Within hybrid DFT (HSE06), NbO$_6$ScSr$_2$ [No. 12] (+2.4% shear strain between [001] and [010]) is found to have a calculated band gap of 4.54 eV.

Within HISS, Ni$_3$Sn [No. 139] (-3% biaxial strain in the (110) plane) is found to have a density of states within about 0.2 eV of the Fermi energy of 0.344 states/eV per atom, an average band velocity magnitude at E$_F$ of 7.934 10⁵ m/s, a strain energy of 16.74 meV per atom and a direction-averaged in-plane stress σ$_{ip}$ (positive for tension) of -6.234 GPa.

Within DFT (r2SCAN), OPdTi$_2$Zr [No. 140] is found to have a calculated band gap of 0.00 eV.

Within DD-RSH-CAM, SnYCsCl6 [P312] (-1.5% biaxial strain in the (0001) plane) is found to have a calculated min. direct gap of 6.577 eV.

GaNi$_2$Pd [No. 123] was studied in mBEEF, where its density of states within about 0.2 eV of the Fermi energy equals 0.491 states/eV per atom, its average band velocity magnitude at E$_F$ equals 3.428 10⁵ m/s, its near-E$_F$ spin polarization equals -58.91 % and its maximum spin magnetic moment on a single atom equals 0.527 μ_B.

Within hybrid DFT (HSE06), BaN$_2$Zr [No. 129] is found to have a calculated min. direct gap of 2.106 eV. As measured, it has a smallest direct gap of 1.99 eV (298 K, diffuse reflectance).

Mo$_5$Nb$_2$Ta [No. 139] (-1% biaxial strain in the (001) plane) was studied in DFT (r2SCAN), where its frequency of the lowest Γ-point optical mode (negative values denote imaginary frequencies) equals 131.2 cm⁻¹.

Within HSE06+D3(BJ), Ga$_6$SSe$_5$ [No. 156] (+2.4% uniaxial strain along [1-100]) is found to have a mean atomic volume of 23.4 Å^3/atom.